Compound & Symmetry & expt. & Functional & Unit cell dimension a [angstrom] & c [angstrom] \\
\hline
CeRhIn5 & P4/mmm & a = 4.638, c = 7.521 Å (tetragonal HoCoGa5-type, single crystal, 1.9 K, single-crystal neutron diffraction) & PBE0 & 4.675 & 7.574 \\